Relaxed structures from a DFT study of Mn on Ba's site in BaTiO3 (R3m)

They can include metastable forms and reference structures, such as a clean host or a free molecule. Learned potentials proposed many of the starting structures, and made any amorphous part.

A periodic cell (Ba11MnO36Ti12, charge +3, net moment 2 μB), relaxed in HSE06 with forces of up to 0.15 eV/Å left:
60
Lattice="-5.6797 6.5584 -4.6628 2.8399 8.198 4.6628 5.6797 6.5584 -4.6628" pbc="T T T"
O -2.866 9.848 -6.898
O 2.892 9.834 -6.933
Ba 0.023 9.889 -6.949
O -0.001 14.768 -6.879
O 1.369 12.296 -6.787
Ti -0.022 13.162 -6.025
Ti -2.69 8.359 -5.924
Ti 2.713 8.241 -5.693
O -4.479 8.433 -4.901
O 1.398 8.974 -4.651
Ba 0.024 16.416 -4.677
Ba 0.017 6.595 -4.644
O 2.794 6.556 -4.568
O -1.597 8.926 -4.574
O -0.067 11.366 -4.557
Ba 2.79 11.548 -4.616
O 4.213 13.947 -4.566
O 1.466 14.019 -4.552
O 2.877 16.429 -4.573
O 4.151 9.113 -4.505
Ti 3.03 5.033 -3.574
Ti 2.837 14.775 -3.629
Ti 5.412 9.874 -3.484
Ti -2.776 4.82 -3.408
Ti 0.003 9.989 -3.398
Ba -2.937 8.172 -2.384
Ba 0.083 13.098 -2.361
O -1.281 15.443 -2.372
Ba 0.014 3.322 -2.279
O 4.222 5.745 -2.262
O -1.491 5.786 -2.347
Ba 2.793 8.211 -2.306
O 1.35 10.606 -2.33
O -4.143 10.742 -2.254
O -1.438 10.682 -2.254
O 4.263 10.662 -2.253
Ba 5.737 13.175 -2.29
O 1.323 5.8 -2.193
O -0.045 8.149 -2.221
O 2.861 13.08 -2.219
O 1.448 15.599 -2.22
O 4.468 15.608 -2.239
O -2.639 13.255 -1.869
Ti -0.013 6.604 -1.267
Ti -2.842 11.45 -1.199
Ti 2.921 11.653 -1.085
Mn -2.237 14.999 -0.964
Ba 2.819 4.963 0.004
Ba 0.005 9.817 0.023
O 4.21 12.288 0.04
O -0.649 14.321 -0.04
O 0.018 4.782 0.103
O 4.196 7.343 0.059
O 2.815 9.807 0.084
O 1.399 12.331 0.066
O 7.013 12.29 0.103
O 1.404 7.393 0.169
O -1.393 12.168 0.192
Ti 2.851 8.232 0.975
O 1.937 8.956 2.725

A periodic cell (Ba11MnO36Ti12, charge +1, net moment 4 μB), relaxed in HSE06 with forces of up to 0.15 eV/Å left:
60
Lattice="-5.6797 6.5584 -4.6628 2.8399 8.198 4.6628 5.6797 6.5584 -4.6628" pbc="T T T"
Ba 0.019 9.871 -6.994
O 2.787 9.909 -6.993
O -2.891 9.793 -6.892
O 1.465 17.297 -6.879
O 1.347 12.35 -6.834
Ti -0.053 13.107 -6.039
Ti -2.754 8.262 -5.862
Ba 2.835 11.476 -4.671
Ba 0.005 16.382 -4.66
O -3.092 6.581 -4.601
O 2.779 6.561 -4.62
O -1.47 8.995 -4.573
O 1.336 9.053 -4.55
O 4.216 9.08 -4.615
O -0.039 11.421 -4.565
O 4.222 14.002 -4.563
O 2.866 16.459 -4.569
O 1.49 14.026 -4.544
Ti 5.631 9.71 -3.63
Ti 0.027 9.804 -3.573
Ti 2.896 14.74 -3.585
Ba 0.159 13.03 -2.477
Ba 2.821 8.187 -2.361
O -1.466 5.784 -2.304
Ba -2.882 8.177 -2.345
Ba 5.71 13.088 -2.348
O 1.336 5.791 -2.232
O 4.217 5.755 -2.225
O -0.031 8.194 -2.235
O 5.632 8.239 -2.249
O -1.478 10.739 -2.204
O 1.45 10.675 -2.233
O 4.21 10.691 -2.222
O 2.855 13.102 -2.246
O 1.33 15.614 -2.203
O 4.264 15.623 -2.226
O -2.832 13.258 -2.063
O -1.526 15.518 -2.074
Ti 2.901 11.47 -1.265
Ti 0.019 6.504 -1.234
Ti -2.851 11.377 -1.2
Ti 5.734 16.242 -1.208
Mn -1.869 14.218 -0.734
Ba 2.82 4.918 0.014
O -0.065 4.954 0.043
Ba 0.018 9.826 -0.012
Ba 2.839 14.745 -0.004
O 1.35 2.569 0.108
O 1.448 7.388 0.104
O 4.208 7.415 0.136
O 2.854 9.819 0.119
O 4.257 12.327 0.097
O 6.991 12.29 0.121
O 1.321 12.366 0.083
O -1.527 12.537 0.074
Ti 5.724 13.115 1.028
Ti 2.839 8.2 1.05
Ti 0.083 13.031 1.224
O 1.314 9.081 2.374
Ba 2.859 11.441 2.354

A periodic cell (Ba11MnO36Ti12, charge +5), relaxed in DD-RSH-CAM with forces of up to 0.18 eV/Å left:
60
Lattice="-5.6797 6.5584 -4.6628 2.8399 8.198 4.6628 5.6797 6.5584 -4.6628" pbc="T T T"
O 1.312 12.316 -6.892
O 1.518 17.32 -6.865
Ti -0.082 13.041 -6.08
Ti -2.72 8.324 -5.905
Ti 2.561 8.232 -5.639
O -1.555 8.995 -4.676
O 1.319 9.002 -4.662
O 4.186 8.979 -4.718
Ba 2.769 11.508 -4.695
Ba 0.064 16.398 -4.701
O 2.754 6.567 -4.641
O -0.063 11.428 -4.633
O -1.379 13.937 -4.641
O 4.269 13.943 -4.612
O 1.564 14.037 -4.59
O 2.931 16.469 -4.626
O 5.329 6.732 -4.409
Ti 2.922 14.713 -3.656
Ti 5.533 9.567 -3.606
Ti -0.046 10.004 -3.462
Ba 0.223 13.086 -2.481
O -1.517 5.808 -2.365
Ba -2.944 8.187 -2.43
O 1.327 10.613 -2.397
Ba 2.815 18.058 -2.379
O 4.173 5.722 -2.285
O -0.075 8.194 -2.303
Ba 2.738 8.19 -2.328
O 5.611 8.197 -2.302
O -1.435 10.727 -2.305
O 4.198 10.676 -2.316
O 2.878 13.101 -2.298
Ba 5.743 13.12 -2.338
O 1.328 15.636 -2.266
O 4.449 15.614 -2.294
O 1.247 5.789 -2.184
O -2.812 13.319 -2.093
Ti -0.11 6.652 -1.372
Ti -2.84 11.351 -1.203
Ti 3.026 11.543 -1.239
Mn -1.925 14.251 -0.772
O -0.343 14.802 -0.071
Ba 2.779 4.922 -0.02
Ba 0.046 9.847 -0.046
O 4.209 12.301 -0.034
O 1.286 12.377 0.045
O -1.533 12.609 -0.023
Ba 2.767 14.744 -0.049
O 1.258 2.657 0.059
O -0.103 4.9 0.064
O 2.866 9.82 0.121
O 6.991 12.325 0.076
O 1.483 7.471 0.199
Ti 3 8.157 0.929
Ti 5.78 13.127 1.044
Ti 0.065 13.007 1.213
O -0.027 11.505 2.295
Ba 2.865 11.489 2.292
O 5.587 11.466 2.327
O 3.999 8.944 2.562

A periodic cell (Ba11MnO36Ti12, charge +4, net moment 1 μB), relaxed in DD-RSH-CAM with forces of up to 0.20 eV/Å left:
60
Lattice="-5.6797 6.5584 -4.6628 2.8399 8.198 4.6628 5.6797 6.5584 -4.6628" pbc="T T T"
O 2.813 9.807 -6.966
O -2.891 9.774 -6.949
O 1.339 12.299 -6.873
Ti -0.06 13.166 -6.18
Ti -2.711 8.29 -5.88
Ti 2.485 8.268 -5.731
O 2.743 6.619 -4.688
O 1.309 9.01 -4.663
O 4.214 9.024 -4.725
Ba 2.806 11.553 -4.652
O -1.4 13.924 -4.672
Ba 0.021 16.422 -4.671
O 2.854 16.498 -4.657
O 5.355 6.87 -4.644
O -1.514 8.96 -4.636
O -0.083 11.371 -4.593
O 1.514 14.035 -4.594
O 4.214 13.997 -4.587
Ti 5.838 9.886 -3.556
Ti 2.862 14.728 -3.63
Ti -0.052 9.977 -3.486
Ba 0.213 13.061 -2.502
Ba -2.888 8.139 -2.4
Ba 2.796 8.255 -2.358
O 1.301 10.6 -2.365
Ba 5.689 13.119 -2.368
Ba 2.762 18.125 -2.4
Ba 0.078 3.285 -2.312
O -1.504 5.734 -2.336
O 4.164 5.756 -2.321
O 5.639 8.236 -2.293
O -1.497 10.704 -2.287
O 7.1 10.725 -2.295
O 2.837 13.104 -2.279
O 1.359 15.615 -2.264
O 4.337 15.631 -2.309
O 1.3 5.791 -2.238
O -0.064 8.128 -2.237
O 4.146 10.693 -2.208
Ti -0.01 6.581 -1.3
Ti -2.843 11.367 -1.206
Ti 2.986 11.565 -1.183
Mn -1.894 14.209 -0.806
Ba 2.822 4.922 -0.082
Ba 0.023 9.841 -0.058
O 4.182 12.332 0.016
O 6.939 12.333 0.036
O -1.578 12.501 -0.036
O -0.285 14.703 -0.023
Ba 2.742 14.732 0
O 1.379 2.587 0.087
O -0.109 4.848 0.091
O 1.27 12.338 0.076
O 1.454 7.405 0.151
O 2.812 9.78 0.185
Ti 2.992 8.107 0.938
Ti 5.782 13.234 1.001
Ti 0.07 13.028 1.218
O 2.833 6.734 2.526
O 4.106 8.895 2.51

A periodic cell (Ba11MnO36Ti12, charge +3, net moment 2 μB), relaxed in DD-RSH-CAM with forces of up to 0.11 eV/Å left:
60
Lattice="-5.6797 6.5584 -4.6628 2.8399 8.198 4.6628 5.6797 6.5584 -4.6628" pbc="T T T"
O 2.877 9.844 -6.929
O -2.853 9.86 -6.905
Ba 0.024 9.898 -6.929
O -0.016 14.785 -6.895
O 1.335 12.318 -6.782
Ti -0.044 13.182 -6.033
Ti -2.675 8.368 -5.934
Ti 2.698 8.257 -5.671
O -4.43 8.43 -4.946
Ba 0.008 6.594 -4.654
O 2.786 6.565 -4.568
O -1.584 8.933 -4.597
O 1.387 8.977 -4.642
Ba 2.773 11.556 -4.622
O 1.465 14.029 -4.56
O 4.205 13.954 -4.557
O 2.872 16.421 -4.571
O 4.146 9.115 -4.51
O -0.076 11.359 -4.549
Ti 3.028 5.03 -3.574
Ti 2.819 14.784 -3.635
Ti 5.382 9.89 -3.47
Ti -2.746 4.834 -3.423
Ti -0.01 9.983 -3.4
Ba -2.948 8.166 -2.422
Ba 0.091 13.088 -2.368
O -1.229 15.43 -2.401
Ba 0.015 3.312 -2.266
O -1.495 5.783 -2.335
O 4.209 5.755 -2.271
Ba 2.774 8.211 -2.308
O 1.328 10.6 -2.332
O -1.448 10.658 -2.254
O 4.24 10.666 -2.251
Ba 5.736 13.187 -2.288
O 1.294 5.812 -2.173
O -0.057 8.145 -2.22
O -4.161 10.739 -2.246
O 2.849 13.07 -2.211
O 1.46 15.609 -2.238
O 4.48 15.62 -2.224
O -2.596 13.204 -1.821
Ti -0.038 6.613 -1.263
Ti -2.839 11.417 -1.208
Ti 2.923 11.647 -1.085
Mn -2.2 14.949 -0.919
Ba 2.813 4.974 0.007
Ba 0.009 9.807 0.025
Ba 5.707 9.874 -0.02
O 4.199 12.293 0.031
O -0.569 14.325 -0.019
O 0.005 4.777 0.118
O 4.206 7.353 0.051
O 2.822 9.809 0.076
O 1.4 12.319 0.079
O 7.006 12.301 0.111
O 1.418 7.41 0.176
O -1.411 12.121 0.206
Ti 2.86 8.251 0.97
O 2.007 8.918 2.686

A periodic cell (Ba11MnO36Ti12, charge +2, atomic moments summing to 2.9 μB), relaxed in r2SCAN with forces of up to 0.10 eV/Å left:
60
Lattice="-5.6797 6.5584 -4.6628 2.8399 8.198 4.6628 5.6797 6.5584 -4.6628" pbc="T T T"
O -2.868 9.816 -6.865
Ba 0.019 9.848 -6.948
O 2.897 9.775 -6.895
O -1.446 12.289 -6.907
O 1.39 12.285 -6.879
O -0.01 14.762 -6.862
Ti 0.012 13.132 -5.982
Ti -2.683 8.287 -5.86
Ti 2.75 8.257 -5.761
Ba 2.819 11.507 -4.655
Ba 0.027 16.408 -4.658
O 2.793 6.513 -4.56
Ba 0.023 6.558 -4.641
O -1.55 8.946 -4.554
O 1.39 8.971 -4.64
O -0.035 11.392 -4.588
O -1.473 13.904 -4.573
O 4.236 13.931 -4.586
O 1.447 13.953 -4.581
O 2.844 16.37 -4.586
O 1.374 18.814 -4.551
O 4.123 9.082 -4.486
Ti 5.5 9.78 -3.568
Ti 2.866 14.731 -3.592
Ti 2.994 5.017 -3.533
Ti 0.025 9.954 -3.408
Ba -0.014 3.353 -2.354
Ba -2.908 8.197 -2.352
Ba 0.068 13.106 -2.362
O -1.441 5.805 -2.304
Ba 2.805 8.189 -2.305
O 1.395 10.625 -2.322
O -1.412 10.711 -2.253
O -4.127 10.753 -2.251
O 2.865 13.089 -2.259
Ba 5.739 13.131 -2.269
O -1.35 15.56 -2.348
O 4.4 15.559 -2.269
O 1.373 5.777 -2.216
O -0.02 8.178 -2.231
O 4.256 10.653 -2.242
O 1.431 15.583 -2.219
O -2.635 13.361 -1.853
Ti -0.06 6.56 -1.283
Ti 2.949 11.568 -1.159
Ti -2.831 11.479 -1.116
Mn -2.277 15.077 -0.918
O 1.071 2.036 -0.136
O -0.482 14.631 -0.102
Ba 2.819 4.93 0.023
Ba 0.002 9.827 0.025
O 4.215 12.271 0.036
O 1.342 12.375 0.043
O 0.009 4.786 0.083
O 2.791 9.814 0.086
O 1.421 7.377 0.203
O -1.398 12.131 0.193
Ti 2.842 8.21 1.016
Ti -0.112 13.067 1.067
O 1.841 9.001 2.781

A periodic cell (Ba11MnO36Ti12, net moment 5 μB), relaxed in DD-RSH-CAM:
60
Lattice="-5.6797 6.5584 -4.6628 2.8399 8.198 4.6628 5.6797 6.5584 -4.6628" pbc="T T T"
O -2.849 9.769 -6.858
O 2.846 9.77 -6.861
O -1.403 12.278 -6.872
O 1.408 12.275 -6.889
O 0.003 14.688 -6.86
O 1.433 17.213 -6.909
Ti 0.012 13.089 -6.024
Ba 2.846 11.475 -4.682
O -2.856 6.519 -4.552
O -1.398 9.025 -4.555
O 1.476 13.93 -4.554
O 1.382 18.824 -4.578
O 2.854 6.511 -4.543
O 1.397 9.027 -4.55
O 4.347 8.957 -4.543
O -0.001 11.404 -4.55
O 4.236 13.95 -4.544
O 2.836 16.322 -4.528
Ti -0.006 9.843 -3.608
Ti 2.84 14.734 -3.628
Ti 5.697 9.886 -3.544
Ba -0.003 3.387 -2.399
Ba -0.017 13.129 -2.352
Ba 2.841 18.036 -2.371
Ba -2.857 8.211 -2.348
Ba 2.862 8.188 -2.347
Ba 5.698 13.144 -2.323
O -1.375 5.793 -2.206
O 1.371 5.796 -2.191
O -0.004 8.188 -2.22
O -1.465 10.686 -2.229
O 1.466 10.681 -2.222
O 4.227 10.656 -2.234
O -2.852 13.064 -2.225
O 2.848 13.065 -2.214
O 1.347 15.583 -2.211
O 4.329 15.59 -2.202
O -1.465 15.581 -2.122
Ti -0.01 6.606 -1.286
Ti 2.835 11.486 -1.277
Ti -2.827 11.55 -1.268
Ti 0.022 16.411 -1.25
Ti 5.657 16.416 -1.246
Mn -0.006 0.748 -0.482
Ba 2.837 4.937 -0.013
Ba 5.682 9.838 -0.009
Ba -0.002 9.863 -0.012
Ba 2.842 14.738 -0.011
O 1.334 2.401 0.112
O 0 4.845 0.132
O 1.441 7.43 0.141
O 4.205 7.415 0.134
O 2.84 9.817 0.132
O -1.395 12.274 0.079
O 1.363 12.337 0.104
O 4.315 12.329 0.112
Ti 5.762 13.148 1.019
Ti -0.084 13.162 1.009
Ti 2.838 8.217 1.056
O 1.461 9.028 2.545
